Relaxed structures from a DFT study of Na on Ta's site in LiTaO3 (R3c)

They can include metastable forms and reference structures, such as a clean host or a free molecule. Learned potentials proposed many of the starting structures, and made any amorphous part.

A periodic cell (Li16NaO48Ta15, charge -1, atomic moments summing to 0.8 μB), relaxed in r2SCAN with forces of up to 0.49 eV/Å left:
80
Lattice="5.1374 -8.8982 0 -5.1374 -8.8982 0 -5.1374 -2.9661 -9.201" pbc="T T T"
Li -5.159 -11.894 -9.188
Li -2.585 -7.43 -9.145
Li -0.027 -11.92 -9.029
Ta -5.149 -14.857 -8.485
Ta -2.592 -10.415 -8.498
Ta -5.088 -5.915 -8.513
Ta -7.759 -10.373 -8.439
O -1.823 -11.874 -7.749
O -4.417 -4.436 -7.685
O -4.231 -19.253 -7.637
O -1.625 -15.038 -7.565
O -4.117 -16.105 -7.475
O -6.8 -15.044 -7.538
O -4.554 -13.293 -7.517
O -4.281 -10.575 -7.53
O -1.93 -8.886 -7.5
O -7.004 -8.827 -7.512
O -4.111 -7.267 -7.535
O -6.774 -11.714 -7.429
Li -2.646 -13.412 -7.029
Li -2.625 -4.493 -6.995
Li -5.106 -8.872 -6.907
Li -0.033 -8.93 -6.786
Na -0.223 -11.651 -6.462
Ta -2.495 -16.32 -6.221
Ta -5.158 -11.846 -6.206
Ta -2.543 -7.434 -6.193
O -2.975 -14.65 -5.275
O -3.528 -17.544 -5.192
O -6.214 -13.131 -5.197
O -3.46 -12.078 -5.243
O -5.78 -10.329 -5.203
O -0.779 -10.055 -5.174
O -3.556 -8.736 -5.204
O -6.005 -7.623 -5.22
O -0.9 -7.485 -5.232
O -3.188 -5.903 -5.195
O -0.162 -13.142 -4.942
O 0.978 -12.415 -4.904
Li -2.543 -10.385 -4.609
Li 0.062 -5.973 -4.523
Li -2.523 -19.093 -4.429
Li -5.038 -6.1 -4.437
Ta -5.113 -8.916 -3.88
Ta -0.064 -8.927 -3.933
Ta -2.668 -13.315 -3.819
Ta -2.528 -4.569 -3.806
O -1.872 -11.782 -2.986
O 1.014 -10.223 -2.971
O 0.661 -7.241 -2.977
O -2.001 -2.899 -3.023
O -1.643 -17.998 -2.947
O -1.524 -14.593 -2.936
O -4.255 -13.49 -2.946
O -4.12 -10.234 -2.923
O -4.498 -7.374 -2.91
O -1.569 -5.852 -2.881
O -1.643 -9.035 -2.817
O 1.027 -13.603 -2.73
Li 0.035 -11.865 -2.318
Li 2.537 -7.402 -2.307
Li -2.578 -7.431 -2.165
Li -0.066 -2.953 -2.197
Ta -2.556 -10.362 -1.585
Ta 2.531 -10.352 -1.598
Ta 0.011 -14.858 -1.53
Ta 0.019 -6.034 -1.54
O -3.547 -11.75 -0.698
O 1.826 -8.81 -0.741
O 1.686 -6.102 -0.653
O -0.638 -4.422 -0.704
O -0.938 -1.728 -0.709
O -1.02 -16.188 -0.631
O -0.65 -13.336 -0.567
O 1.556 -11.685 -0.614
O -0.92 -10.612 -0.618
O -3.201 -8.864 -0.591
O -0.96 -7.304 -0.581
O -3.433 -6.149 -0.649
Li -2.499 -4.43 -0.034

A periodic cell (Li16NaO48Ta15, charge +2), relaxed in r2SCAN with forces of up to 0.22 eV/Å left:
80
Lattice="5.1374 -8.8982 0 -5.1374 -8.8982 0 -5.1374 -2.9661 -9.201" pbc="T T T"
Li -2.664 -16.367 -9.135
Li -5.196 -11.885 -9.107
Li -0.04 -11.76 -8.893
Ta -5.246 -6.001 -8.567
Ta -5.15 -14.84 -8.468
Ta -2.602 -10.458 -8.535
Ta -7.781 -10.377 -8.396
O -1.691 -11.797 -7.706
O -4.264 -19.342 -7.6
O -1.96 -8.872 -7.619
O -4.105 -16.113 -7.468
O -6.773 -15.125 -7.488
O -4.536 -13.294 -7.52
O -4.256 -10.595 -7.538
O -7.089 -8.798 -7.479
O -4.257 -7.354 -7.539
O -1.602 -14.941 -7.426
O -6.714 -11.682 -7.439
O -4.304 -4.562 -7.402
Li -5.172 -17.738 -7.099
Li -2.64 -13.309 -6.987
Li -7.52 -13.376 -6.86
Li -5.233 -8.98 -6.861
Ta -2.766 -7.523 -6.352
Ta -5.12 -11.841 -6.194
Ta -2.565 -16.315 -6.128
Na -0.357 -11.35 -6.062
O -4.713 -4.439 -5.994
O -3.679 -3.601 -5.402
O -3.376 -12.072 -5.267
O -0.938 -9.485 -5.264
O -3.646 -8.808 -5.251
O -0.986 -7.996 -5.297
O -3.13 -14.682 -5.192
O -6.113 -13.177 -5.198
O -5.787 -10.352 -5.192
O -6.05 -7.609 -5.181
O -3.545 -17.567 -5.083
O -3.003 -6.097 -5.139
Li -2.5 -19.186 -4.481
Li -5.091 -14.757 -4.514
Li -2.685 -10.327 -4.469
Li -4.981 -6.076 -4.483
Ta -5.151 -8.906 -3.865
Ta -2.524 -4.548 -3.865
Ta -2.75 -13.3 -3.772
Ta 0.092 -8.856 -3.646
O -1.538 -14.556 -2.997
O 0.932 -13.605 -2.969
O -1.876 -11.749 -3.025
O 0.98 -10.343 -2.958
O -1.986 -2.922 -2.989
O -1.67 -18.044 -2.928
O -4.092 -10.207 -2.908
O -4.496 -7.373 -2.933
O 0.695 -7.216 -2.949
O -1.535 -5.832 -2.902
O -4.311 -13.421 -2.843
O -1.567 -9.026 -2.737
Li -2.502 -16.253 -2.273
Li -0.02 -11.951 -2.261
Li -5.209 -11.751 -2.311
Li -2.601 -7.406 -2.18
Ta 0.016 -14.847 -1.586
Ta 2.552 -10.402 -1.564
Ta -2.583 -10.354 -1.522
Ta -0.043 -5.981 -1.493
O -1.061 -16.147 -0.71
O 1.814 -8.851 -0.743
O -3.467 -6.151 -0.658
O 1.634 -6.087 -0.671
O -0.605 -13.301 -0.629
O -3.584 -11.694 -0.555
O 1.581 -11.717 -0.591
O -0.939 -10.621 -0.58
O -3.218 -8.867 -0.55
O -0.984 -7.274 -0.564
O -0.752 -4.411 -0.58
O -0.919 -1.704 -0.627
Li -2.514 -13.389 -0.056

A periodic cell (Li16NaO48Ta15, charge +2, atomic moments summing to 1.7 μB), relaxed in r2SCAN with forces of up to 0.31 eV/Å left:
80
Lattice="5.1374 -8.8982 0 -5.1374 -8.8982 0 -5.1374 -2.9661 -9.201" pbc="T T T"
Li -2.603 -16.342 -9.143
Li -5.195 -11.904 -9.119
Li -0.019 -11.833 -8.892
Ta -5.15 -14.853 -8.469
Ta -2.619 -10.463 -8.537
Ta -5.218 -5.908 -8.544
Ta -7.783 -10.383 -8.4
O -1.75 -11.85 -7.746
O -4.353 -4.451 -7.693
O -4.264 -19.327 -7.596
O -1.984 -8.883 -7.593
O -4.115 -16.109 -7.456
O -6.788 -15.116 -7.5
O -1.621 -14.975 -7.466
O -4.555 -13.299 -7.514
O -4.274 -10.604 -7.539
O -7.074 -8.81 -7.477
O -4.254 -7.325 -7.547
O -6.751 -11.699 -7.412
Li -5.169 -17.725 -7.076
Li -7.675 -13.382 -7.007
Li -2.672 -13.357 -7
Li -5.222 -8.979 -6.864
Ta -2.776 -7.498 -6.362
Ta -5.136 -11.851 -6.192
Na -0.46 -11.327 -6.185
Ta -2.545 -16.325 -6.146
O 0.369 -13.199 -5.501
O -3.394 -12.071 -5.268
O -0.932 -9.46 -5.28
O -3.644 -8.78 -5.251
O -0.992 -7.974 -5.293
O -3.787 -3.491 -5.264
O -3.085 -14.671 -5.21
O -6.135 -13.183 -5.171
O -5.788 -10.352 -5.193
O -6.044 -7.603 -5.176
O -3.057 -6.01 -5.178
O -3.542 -17.563 -5.095
Li -2.492 -19.164 -4.473
Li -5.03 -14.772 -4.52
Li -2.682 -10.314 -4.479
Li -5.009 -6.091 -4.386
Ta -5.146 -8.915 -3.867
Ta -2.725 -13.299 -3.787
Ta -2.45 -4.609 -3.786
Ta 0.108 -8.852 -3.653
O -1.847 -11.744 -3.055
O -1.506 -14.55 -2.995
O 0.993 -10.364 -2.99
O -1.968 -2.949 -2.973
O -1.676 -18.044 -2.94
O 0.989 -13.617 -2.919
O -4.299 -13.459 -2.881
O -4.085 -10.209 -2.921
O -4.493 -7.385 -2.915
O 0.715 -7.215 -2.946
O -1.513 -5.912 -2.881
O -1.548 -9.035 -2.75
Li -2.494 -16.256 -2.28
Li -0.006 -11.966 -2.257
Li -0.047 -2.894 -2.256
Li -2.599 -7.46 -2.152
Ta 0.026 -14.86 -1.56
Ta 2.545 -10.408 -1.578
Ta -2.571 -10.374 -1.545
Ta -0.02 -5.967 -1.448
O 1.801 -8.844 -0.764
O -1.048 -16.158 -0.69
O 1.673 -6.09 -0.672
O -0.929 -1.711 -0.686
O -0.607 -13.313 -0.618
O -3.567 -11.746 -0.648
O 1.575 -11.711 -0.59
O -0.934 -10.629 -0.585
O -3.187 -8.866 -0.576
O -3.45 -6.15 -0.644
O -0.72 -4.395 -0.63
O -0.96 -7.278 -0.537
Li -2.518 -13.382 -0.071

A periodic cell (Li16NaO48Ta15, charge +1, atomic moments summing to 0.9 μB), relaxed in r2SCAN with forces of up to 0.41 eV/Å left:
80
Lattice="5.1374 -8.8982 0 -5.1374 -8.8982 0 -5.1374 -2.9661 -9.201" pbc="T T T"
Li -2.585 -16.31 -9.181
Li -5.175 -11.901 -9.193
Li -2.563 -7.451 -9.179
Ta -5.157 -14.863 -8.494
Ta -7.782 -10.385 -8.471
Ta -2.592 -10.443 -8.481
Ta -5.089 -5.931 -8.485
O -4.281 -19.3 -7.713
O -1.828 -11.876 -7.692
O -4.239 -4.555 -7.684
O -4.104 -16.113 -7.496
O -6.771 -15.121 -7.51
O -1.588 -14.988 -7.452
O -4.596 -13.298 -7.524
O -4.292 -10.584 -7.526
O -1.912 -8.932 -7.467
O -7.062 -8.825 -7.524
O -4.123 -7.34 -7.533
O -6.785 -11.693 -7.448
Li -2.72 -13.409 -7.029
Li -5.112 -17.766 -6.93
Li -7.639 -13.438 -6.947
Li -5.161 -8.91 -6.913
Na -0.066 -11.978 -6.668
Ta -2.503 -16.322 -6.215
Ta -5.18 -11.824 -6.229
Ta -2.615 -7.491 -6.223
O -3.57 -17.574 -5.184
O -3.12 -14.7 -5.249
O -6.244 -13.15 -5.229
O -3.488 -12.117 -5.24
O -5.808 -10.335 -5.205
O -3.57 -8.789 -5.202
O -0.927 -7.747 -5.232
O -6.03 -7.633 -5.209
O -3.195 -5.893 -5.235
O 1.423 -11.816 -4.986
O -0.506 -10.591 -5.014
Li -5.18 -14.862 -4.806
Li -2.529 -19.113 -4.466
O 0.125 -11.722 -4.532
Li -2.621 -10.444 -4.49
Li -5.012 -6.122 -4.419
Ta -5.136 -8.935 -3.876
Ta -2.812 -13.367 -3.786
Ta 0.055 -8.759 -3.798
Ta -2.507 -4.574 -3.818
O -1.56 -14.602 -3.013
O 0.906 -13.598 -2.976
O -1.952 -11.841 -2.988
O -1.638 -18.028 -2.916
O -4.376 -13.504 -2.885
O -4.127 -10.251 -2.933
O 1.02 -10.141 -2.876
O -1.614 -9.13 -2.928
O -4.508 -7.381 -2.934
O 0.706 -7.266 -2.918
O -1.577 -5.877 -2.9
O -1.987 -2.954 -2.923
Li -0.019 -11.882 -2.245
Li -2.598 -7.486 -2.21
Li 2.608 -7.402 -2.226
Li -0.068 -2.914 -2.188
Ta -0.002 -14.848 -1.588
Ta -2.583 -10.416 -1.587
Ta 2.553 -10.372 -1.554
Ta -0.037 -5.96 -1.469
O -1.056 -16.146 -0.68
O -3.575 -11.798 -0.716
O -3.198 -8.865 -0.659
O 1.849 -8.817 -0.699
O -3.461 -6.118 -0.704
O -0.642 -13.311 -0.635
O 1.557 -11.704 -0.603
O -0.94 -10.63 -0.628
O -0.995 -7.317 -0.615
O 1.636 -6.099 -0.623
O -0.72 -4.43 -0.609
O -0.914 -1.722 -0.643
Li -5.136 -8.896 -0.004

A periodic cell (Li16NaO48Ta15), relaxed in r2SCAN with forces of up to 0.43 eV/Å left:
80
Lattice="5.1374 -8.8982 0 -5.1374 -8.8982 0 -5.1374 -2.9661 -9.201" pbc="T T T"
Li -2.567 -16.31 -9.191
Li -2.584 -7.462 -9.178
Li -0.006 -11.865 -9.126
Ta -5.164 -14.861 -8.504
Ta -7.788 -10.378 -8.473
Ta -2.581 -10.444 -8.484
Ta -5.092 -5.928 -8.481
O -4.292 -19.288 -7.732
O -1.792 -11.858 -7.681
O -4.265 -4.539 -7.675
O -4.119 -16.116 -7.497
O -6.779 -15.099 -7.508
O -1.602 -14.995 -7.472
O -4.584 -13.297 -7.536
O -6.78 -11.692 -7.462
O -4.285 -10.58 -7.535
O -1.916 -8.914 -7.503
O -7.059 -8.825 -7.531
O -4.129 -7.339 -7.531
Li -2.697 -13.396 -7.034
Li -5.133 -17.789 -6.894
Li -5.158 -8.906 -6.924
Li -2.548 -4.499 -6.894
Na -0.031 -11.928 -6.57
Ta -2.52 -16.327 -6.208
Ta -5.169 -11.831 -6.232
Ta -2.611 -7.48 -6.21
O -3.118 -14.701 -5.258
O -3.479 -12.107 -5.255
O -3.56 -17.573 -5.188
O -6.229 -13.149 -5.237
O -5.814 -10.341 -5.214
O -3.569 -8.797 -5.209
O -0.927 -7.768 -5.248
O -6.03 -7.626 -5.215
O -3.189 -5.916 -5.226
O 1.491 -11.923 -4.997
O -0.505 -10.542 -4.984
Li -0.073 -5.985 -4.722
O 0.077 -11.804 -4.479
Li -2.547 -10.442 -4.53
Li 2.543 -10.303 -4.495
Li -4.998 -6.113 -4.418
Ta -5.143 -8.943 -3.883
Ta -2.783 -13.351 -3.815
Ta 0.032 -8.83 -3.814
Ta -2.536 -4.49 -3.835
O -1.553 -14.593 -3.019
O 0.917 -13.609 -2.954
O -1.973 -11.83 -2.979
O -1.638 -18.026 -2.914
O -4.348 -13.499 -2.902
O -4.14 -10.25 -2.925
O 1.039 -10.141 -2.861
O -1.632 -9.106 -2.898
O -4.514 -7.385 -2.941
O 0.688 -7.286 -2.944
O -1.572 -5.833 -2.931
O -1.93 -2.958 -2.862
Li -0.008 -11.856 -2.369
Li -2.593 -7.445 -2.235
Li 2.574 -7.406 -2.231
Li -0.057 -2.933 -2.158
Ta -0.001 -14.845 -1.588
Ta -2.588 -10.406 -1.585
Ta 2.566 -10.378 -1.549
Ta -0.052 -5.971 -1.502
O -1.06 -16.155 -0.689
O -3.574 -11.796 -0.71
O 1.855 -8.825 -0.689
O -3.457 -6.116 -0.715
O -0.652 -13.319 -0.629
O 1.564 -11.704 -0.594
O -0.945 -10.622 -0.63
O -3.218 -8.864 -0.644
O -1.007 -7.319 -0.627
O 1.625 -6.111 -0.648
O -0.705 -4.436 -0.624
O -0.902 -1.703 -0.624
Li -0.03 -8.929 -0.005

A periodic cell (Li16NaO48Ta15, charge -1, atomic moments summing to 0.9 μB), relaxed in r2SCAN with forces of up to 0.45 eV/Å left:
80
Lattice="5.1374 -8.8982 0 -5.1374 -8.8982 0 -5.1374 -2.9661 -9.201" pbc="T T T"
Li -2.566 -16.284 -9.195
Li -5.137 -11.858 -9.159
Li -0.049 -11.857 -9.007
Ta -5.17 -14.836 -8.504
Ta -7.762 -10.372 -8.465
Ta -2.577 -10.435 -8.508
Ta -5.104 -5.925 -8.467
O -4.244 -19.248 -7.667
O -1.675 -11.792 -7.694
O -4.506 -13.292 -7.555
O -1.92 -8.881 -7.559
O -4.326 -4.525 -7.636
O -4.124 -16.115 -7.505
O -6.768 -15.074 -7.496
O -1.635 -15.016 -7.485
O -6.723 -11.689 -7.475
O -4.242 -10.597 -7.542
O -7.027 -8.821 -7.525
O -4.14 -7.334 -7.529
Li -2.615 -13.343 -7.076
Li -5.154 -17.733 -6.966
Li -5.13 -8.938 -6.905
Li -2.626 -4.382 -6.79
Na 0.113 -11.879 -6.421
Ta -2.544 -16.329 -6.218
Ta -5.15 -11.891 -6.214
Ta -2.608 -7.474 -6.228
O -3.084 -14.718 -5.25
O -0.933 -7.824 -5.256
O -3.595 -17.643 -5.237
O -6.005 -13.264 -5.214
O -3.429 -12.074 -5.243
O -5.769 -10.367 -5.206
O -3.606 -8.775 -5.23
O -6.06 -7.632 -5.206
O -3.159 -5.968 -5.204
O -3.229 -3.233 -5.202
O -0.867 -10.57 -4.956
Li 2.517 -10.415 -4.654
Li -2.753 -10.362 -4.522
Li -0.128 -6.028 -4.529
O -0.661 -11.835 -4.423
Li -4.98 -6.111 -4.418
Ta -5.178 -8.926 -3.881
Ta -2.554 -4.38 -3.939
Ta -2.73 -13.329 -3.843
Ta 0.037 -8.869 -3.833
O -1.483 -14.567 -3.063
O 0.951 -13.584 -2.954
O 1.03 -10.25 -2.958
O 0.697 -7.362 -2.956
O -1.477 -5.848 -2.977
O -1.662 -17.997 -2.916
O -4.274 -13.529 -2.908
O -4.137 -10.211 -2.912
O -1.619 -9.124 -2.857
O -4.495 -7.378 -2.948
O -2.065 -11.876 -2.753
O -1.869 -2.945 -2.846
Li 0.008 -11.894 -2.463
Li -2.563 -7.377 -2.308
Li 2.573 -7.376 -2.206
Li -0.021 -2.952 -2.16
Ta 0.036 -14.824 -1.6
Ta 2.573 -10.402 -1.582
Ta -2.603 -10.352 -1.526
Ta -0.096 -5.961 -1.547
O -1.033 -16.127 -0.712
O -3.605 -11.754 -0.663
O 1.868 -8.848 -0.701
O -3.438 -6.097 -0.694
O 1.63 -6.144 -0.707
O -0.638 -13.305 -0.63
O 1.548 -11.702 -0.618
O -0.964 -10.564 -0.561
O -3.269 -8.834 -0.592
O -1.011 -7.319 -0.635
O -0.692 -4.432 -0.625
O -0.934 -1.704 -0.606
Li 2.543 -4.517 -0.036

A periodic cell (Li38NaO114Ta37), relaxed in r2SCAN with forces of up to 0.10 eV/Å left:
190
Lattice="7.706 10.3812 4.6005 12.8434 -1.483 -4.6005 -5.1374 11.8642 -4.6005" pbc="T T T"
Li 7.712 10.38 -9.127
O 8.557 8.845 -7.725
O 5.941 10.391 -7.706
O 8.59 11.851 -7.712
Li 5.043 8.863 -7.057
Li 10.28 8.894 -6.94
Li 7.721 13.335 -6.913
Na 7.68 10.324 -6.55
Ta 10.249 5.953 -6.183
Ta 2.58 10.392 -6.2
Ta 10.273 14.819 -6.186
O 12.195 3.012 -5.22
O 9.28 4.612 -5.209
O 6.818 5.734 -5.212
O 11.908 5.725 -5.214
O 9.605 7.494 -5.216
O 4.613 7.558 -5.236
O 1.594 9.066 -5.198
O 11.699 9.146 -5.24
O -0.93 10.161 -5.23
O 4.298 10.159 -5.248
O 1.927 11.896 -5.208
O 12.166 11.955 -5.213
O 4.133 13.463 -5.206
O 9.268 13.535 -5.184
O 6.782 14.495 -5.219
O 11.916 14.655 -5.21
O 9.618 16.372 -5.221
O 11.832 17.978 -5.219
O 9.171 10.368 -4.937
O 7.198 11.702 -4.933
Li 10.276 2.935 -4.599
Li 2.514 7.381 -4.595
Li 12.815 7.422 -4.572
Li -0.03 11.868 -4.603
Li 7.697 16.32 -4.598
Li 12.854 16.346 -4.6
Li 5.146 11.826 -4.513
Li 10.271 11.974 -4.485
Li 7.833 7.226 -4.386
O 7.775 10.469 -4.437
Ta 10.273 -0.057 -3.892
Ta 7.705 4.407 -3.878
Ta 12.807 4.442 -3.859
Ta 0.001 8.917 -3.873
Ta -2.627 13.376 -3.896
Ta 2.557 13.353 -3.878
Ta 12.854 13.371 -3.876
Ta 10.256 17.779 -3.886
Ta 15.461 17.809 -3.907
Ta 4.936 8.92 -3.785
Ta 10.297 8.891 -3.825
Ta 7.743 13.43 -3.79
O 6.167 7.662 -3.013
O 0.997 16.478 -2.951
O 3.483 17.565 -2.961
O 8.586 -0.196 -2.935
O 5.798 1.532 -2.916
O 10.925 1.481 -2.897
O 8.705 3.087 -2.914
O 13.828 3.139 -2.897
O 3.598 3.161 -2.938
O 6.06 4.249 -2.936
O 11.182 4.215 -2.901
O 3.216 6.048 -2.939
O 8.332 5.966 -2.925
O 13.473 5.975 -2.92
O 0.983 7.57 -2.909
O 11.264 7.553 -2.906
O -1.638 8.691 -2.908
O 8.636 8.659 -2.903
O 13.728 8.687 -2.929
O 3.378 8.769 -2.863
O 0.604 10.445 -2.905
O 5.723 10.432 -2.923
O 16.016 10.438 -2.949
O -1.604 12.048 -2.917
O 3.552 12.029 -2.907
O 13.841 12.038 -2.938
O 0.895 13.16 -2.919
O 6.067 13.168 -2.884
O 11.221 13.156 -2.895
O 16.325 13.152 -2.928
O -1.918 14.923 -2.939
O 3.216 14.868 -2.931
O 8.413 14.943 -2.891
O 13.507 14.906 -2.915
O 16.43 16.43 -2.944
O 6.154 16.462 -2.933
O 11.295 16.516 -2.902
O 8.614 17.618 -2.914
O 13.804 17.628 -2.904
O 10.884 19.334 -2.934
O 10.941 10.418 -2.85
O 8.748 12.138 -2.812
Li 7.686 1.46 -2.27
Li -0.05 5.928 -2.265
Li 5.137 5.938 -2.278
Li 15.402 5.931 -2.263
Li 7.7 10.41 -2.33
Li 15.436 14.825 -2.278
Li -0.013 14.87 -2.287
Li 7.696 19.3 -2.266
Li 10.257 5.891 -2.237
Li 12.866 10.39 -2.244
Li 2.475 10.463 -2.178
Li 5.124 14.852 -2.246
Li 10.327 14.867 -2.217
Ta 10.26 2.901 -1.59
Ta 0.003 2.966 -1.586
Ta 5.135 2.969 -1.57
Ta 7.695 7.424 -1.568
Ta 12.852 7.416 -1.567
Ta 17.977 7.429 -1.592
Ta -0.058 11.928 -1.603
Ta 5.117 11.883 -1.567
Ta 15.415 11.862 -1.582
Ta 2.562 16.318 -1.588
Ta 7.698 16.349 -1.558
Ta 12.906 16.339 -1.595
Ta 5.122 20.754 -1.594
Ta 2.502 7.37 -1.53
Ta 10.302 11.873 -1.539
O 1.94 0.052 -0.666
O 4.157 1.641 -0.663
O 1.698 2.796 -0.722
O 6.661 6.1 -0.666
O 17.276 8.984 -0.73
O 19.534 10.553 -0.655
O 17.049 11.681 -0.661
O 1.897 17.825 -0.669
O 4.133 19.364 -0.734
O 1.64 20.535 -0.667
O 6.8 2.764 -0.628
O 4.479 4.51 -0.631
O 9.66 4.458 -0.629
O 1.558 6.047 -0.592
O 11.838 6.079 -0.632
O 4.192 7.227 -0.639
O 9.336 7.191 -0.628
O 14.491 7.219 -0.625
O 1.876 8.928 -0.606
O 7.047 8.95 -0.628
O 12.202 8.942 -0.613
O 14.402 10.534 -0.633
O 4.098 10.553 -0.62
O 9.281 10.551 -0.608
O 1.584 11.632 -0.635
O 6.775 11.652 -0.636
O 11.953 11.686 -0.587
O 4.473 13.397 -0.61
O 9.67 13.424 -0.585
O 14.756 13.402 -0.631
O 1.556 14.988 -0.637
O 6.702 15.005 -0.628
O 11.845 15.073 -0.619
O 4.219 16.104 -0.642
O 9.35 16.138 -0.611
O 7.047 17.863 -0.613
Li 2.576 4.422 0.047
Li 7.708 4.455 0.03
Li 15.413 8.902 0.013
Li 2.54 13.339 0.041
Li 7.705 13.36 0.045
Li 5.127 17.791 0.03
Li 5.115 8.904 0.062
Li 10.281 8.894 0.053
Li 12.839 13.384 0.051
Ta 5.116 5.935 0.714
Ta 10.28 5.918 0.711
Ta 2.542 10.372 0.719
Ta 7.7 10.39 0.711
Ta 12.853 10.391 0.73
Ta 5.129 14.844 0.725
Ta 10.274 14.855 0.733
O 5.765 7.477 1.644
O 10.924 7.458 1.642
O 3.478 5.75 1.683
O 3.549 9.048 1.653
O 8.708 9.063 1.655
O 13.847 9.06 1.708
O 6.048 10.178 1.653
O 11.202 10.161 1.662
O 8.341 11.926 1.652
O 6.147 13.521 1.657
O 8.623 14.66 1.67
O 5.779 16.366 1.684
Li 7.701 7.407 2.326
Li 5.123 11.868 2.336
Li 10.278 11.876 2.338

A periodic cell (Li38NaO114Ta37, charge +2), relaxed in r2SCAN:
190
Lattice="7.706 10.3812 4.6005 12.8434 -1.483 -4.6005 -5.1374 11.8642 -4.6005" pbc="T T T"
Li 7.661 10.452 -8.865
O 6.014 10.526 -7.61
O 8.612 11.835 -7.621
O 8.499 8.851 -7.414
Li 7.629 13.408 -7.148
Li 5.111 8.952 -7.041
Li 10.413 8.914 -6.896
Ta 10.297 5.857 -6.172
Ta 2.589 10.383 -6.188
Ta 10.259 14.819 -6.164
O 8.098 8.954 -6.005
Na 7.414 10.982 -6.033
O 9.136 9.767 -5.398
O 4.313 10.182 -5.265
O 6.739 12.86 -5.334
O 4.064 13.513 -5.257
O 6.695 14.347 -5.299
O 12.226 2.992 -5.198
O 9.282 4.542 -5.22
O 11.975 5.669 -5.24
O 6.818 5.769 -5.244
O 4.608 7.568 -5.219
O 1.603 9.067 -5.193
O 11.793 9.094 -5.222
O -0.919 10.173 -5.206
O 1.921 11.899 -5.202
O 12.19 11.947 -5.209
O 11.919 14.642 -5.209
O 9.631 16.377 -5.199
O 11.851 17.975 -5.213
O 9.739 7.293 -5.085
O 9.293 13.518 -5.127
Li 10.291 2.886 -4.697
Li 2.525 7.389 -4.576
Li 12.846 7.406 -4.579
Li -0.039 11.879 -4.569
Li 12.793 16.304 -4.622
Li 7.859 7.302 -4.493
Li 5.011 11.964 -4.513
Li 10.365 11.982 -4.468
Li 7.793 16.482 -4.431
Ta 15.391 17.666 -3.951
Ta 10.242 -0.036 -3.903
Ta 7.621 4.484 -3.95
Ta 10.305 8.816 -3.851
Ta 0.011 8.922 -3.851
Ta 2.531 13.348 -3.899
Ta 12.849 13.377 -3.875
Ta 10.276 17.822 -3.889
Ta 12.818 4.45 -3.849
Ta 4.966 8.936 -3.791
Ta -2.621 13.381 -3.847
Ta 7.825 13.403 -3.689
O 5.862 10.491 -3.079
O 10.829 1.603 -3.037
O 6.025 4.269 -2.953
O 6.162 7.67 -3.002
O 16.023 10.439 -2.953
O 10.866 10.451 -3.002
O 3.614 12.052 -2.958
O 16.323 13.142 -2.953
O 8.569 -0.191 -2.934
O 5.763 1.539 -2.934
O 3.574 3.149 -2.948
O 8.573 3.089 -2.941
O 13.834 3.135 -2.883
O 11.184 4.249 -2.876
O 3.212 6.03 -2.941
O 8.324 5.964 -2.937
O 13.493 5.974 -2.905
O 11.287 7.538 -2.884
O 1.014 7.578 -2.906
O -1.623 8.667 -2.889
O 8.623 8.671 -2.939
O 13.755 8.686 -2.929
O 0.631 10.452 -2.904
O 8.694 11.938 -2.943
O 13.824 12.031 -2.944
O -1.561 12.057 -2.901
O 11.189 13.148 -2.92
O 0.918 13.166 -2.902
O -1.912 14.928 -2.911
O 3.227 14.876 -2.929
O 13.493 14.926 -2.921
O 8.437 14.981 -2.912
O 16.43 16.429 -2.915
O 1.015 16.492 -2.936
O 6.184 16.462 -2.948
O 11.307 16.525 -2.901
O 3.5 17.586 -2.922
O 8.634 17.631 -2.914
O 13.812 17.659 -2.88
O 10.92 19.349 -2.921
O 3.424 8.789 -2.847
O 6.143 13.213 -2.803
Li 7.608 1.425 -2.276
Li -0.01 5.916 -2.254
Li 15.427 5.935 -2.265
Li 5.128 5.953 -2.256
Li 12.846 10.379 -2.297
Li 15.425 14.796 -2.299
Li -0.021 14.87 -2.276
Li 5.163 14.853 -2.253
Li 10.263 5.925 -2.233
Li 7.705 10.325 -2.228
Li 2.512 10.472 -2.192
Li 10.335 14.873 -2.216
Li 7.692 19.303 -2.24
Ta 10.05 2.964 -1.743
Ta 0.014 2.946 -1.57
Ta 5.108 2.977 -1.568
Ta 7.704 7.415 -1.58
Ta 12.87 7.423 -1.565
Ta 18.011 7.429 -1.569
Ta -0.022 11.905 -1.574
Ta 5.154 11.875 -1.583
Ta 15.392 11.864 -1.594
Ta 2.598 16.258 -1.623
Ta 12.846 16.349 -1.601
Ta 5.136 20.806 -1.558
Ta 2.518 7.369 -1.522
Ta 10.305 11.852 -1.55
Ta 7.697 16.365 -1.536
O 1.694 2.782 -0.682
O 6.673 6.106 -0.658
O 17.296 8.971 -0.688
O 4.137 10.542 -0.653
O 17.032 11.671 -0.699
O 14.723 13.418 -0.666
O 1.925 0.054 -0.592
O 4.144 1.651 -0.649
O 6.771 2.774 -0.619
O 4.48 4.514 -0.616
O 9.664 4.475 -0.638
O 1.589 6.047 -0.572
O 11.862 6.102 -0.601
O 4.212 7.222 -0.632
O 9.351 7.185 -0.634
O 14.516 7.234 -0.616
O 1.9 8.925 -0.599
O 7.073 8.947 -0.63
O 12.195 8.948 -0.617
O 9.295 10.532 -0.62
O 14.393 10.542 -0.624
O 19.539 10.556 -0.63
O 1.636 11.644 -0.64
O 6.796 11.625 -0.634
O 11.932 11.65 -0.629
O 4.5 13.375 -0.625
O 9.639 13.405 -0.646
O 1.564 15.001 -0.624
O 6.716 15.008 -0.628
O 11.848 15.059 -0.624
O 4.231 16.103 -0.64
O 9.36 16.133 -0.621
O 1.915 17.814 -0.616
O 7.053 17.878 -0.608
O 4.134 19.478 -0.56
O 1.652 20.555 -0.575
Li 7.686 4.477 0.02
Li 15.416 8.921 0.016
Li 2.556 13.329 0.042
Li 2.581 4.423 0.067
Li 5.139 8.903 0.06
Li 10.279 8.887 0.065
Li 7.704 13.345 0.065
Li 12.821 13.355 0.052
Li 5.153 17.802 0.056
Ta 5.117 5.944 0.73
Ta 10.294 5.939 0.727
Ta 2.571 10.367 0.719
Ta 7.718 10.381 0.733
Ta 12.858 10.369 0.736
Ta 5.138 14.81 0.72
Ta 10.261 14.854 0.731
O 3.491 5.746 1.707
O 5.789 7.473 1.681
O 10.907 7.455 1.697
O 3.587 9.063 1.667
O 8.721 9.05 1.682
O 13.845 9.054 1.71
O 6.072 10.175 1.679
O 11.198 10.173 1.69
O 8.367 11.92 1.657
O 6.154 13.5 1.66
O 8.625 14.644 1.666
O 5.811 16.325 1.673
Li 7.715 7.424 2.269
Li 5.117 11.871 2.33
Li 10.287 11.896 2.359
